Ag [Fm-3m] / MACE-MPA-0 (machine-learned potential) / compression modulus: 83 GPa [measured: bulk modulus 103.6 GPa]
GaScCu$_{2}$O$_{4}$ [P$\bar{3}$m1] / r2SCAN meta-GGA / compression modulus: 159 GPa
Al$_{2}$GaScN$_{4}$ [P$\bar{4}$2m] / DFT (PBEsol) / compression modulus: 180 GPa
LaY3Si6N8O6 [Cm] / MACE-MPA-0 (machine-learned potential) / compression modulus: 165 GPa
L12 yttrium trialuminide [Pm$\bar{3}$m] / DFT (PBEsol) / compression modulus: 81 GPa
Ba$_{8}$As$_{4}$OH$_{2}$ [I4/mmm] / DFT (PBEsol) / compression modulus: 40 GPa
CaF2-type nickel disilicide / vdW-DF2 / compression modulus: 113 GPa
VNi$_{2}$Si [Pmm2] / PET-OMat-S (machine-learned potential) / compression modulus: 195 GPa
rock-salt GaN [Fm-3m] / DFT-LDA / compression modulus: 270 GPa [measured: bulk modulus 208 GPa (rock salt, high-pressure phase, bulk sample, high-pressure X-ray diffraction)]
cubic barium zirconium oxide [Pm$\bar{3}$m], pressure: 5 GPa / BLYP / compression modulus: 163 GPa
MoNbN$_{2}$ [P3m1] / PET-MAD-S 1.6 (machine-learned potential) / compression modulus: 225 GPa
Al$_{3}$WN$_{4}$ [P2/m] / PET-OMat-S (machine-learned potential) / compression modulus: 254 GPa
In$_{2}$SbBr [Cm] / PBE+D3(BJ) / compression modulus: 16 GPa
B2 ruthenium monoaluminide / DFT (PBE) / compression modulus: 205 GPa [measured: bulk modulus 208 GPa (polycrystal, experimental column of Table 8)]
tiemannite (mercury(II) selenide) / Stillinger-Weber (force field) / compression modulus: 52 GPa [measured: bulk modulus 53.8 GPa]
AuMn [Pm$\bar{3}$m] / DFT (PBE) (remark: not the ground state) / compression modulus: 114 GPa